Simulation summary

| crystal | symmetry | measured | functional | density of states within about 0.2 eV of the Fermi level [states/eV per atom] | mean Fermi velocity [10⁵ m/s] | Drude plasma energy (mean over directions) [eV] | resistivity times mean free path, ρλ (mean over directions) [10⁻¹⁶ Ω m²] |
|---|---|---|---|---|---|---|---|
| Al | Fm-3m | plasma energy = 14.76 eV (Drude parameter), product of resistivity and mean free path = 7.6 10⁻¹⁶ Ω m² (single crystal, by Fuchs' model, residual resistivity against thickness) | DFT (PBEsol) | 0.407 | 14.27 | 12.42 | 5.042 |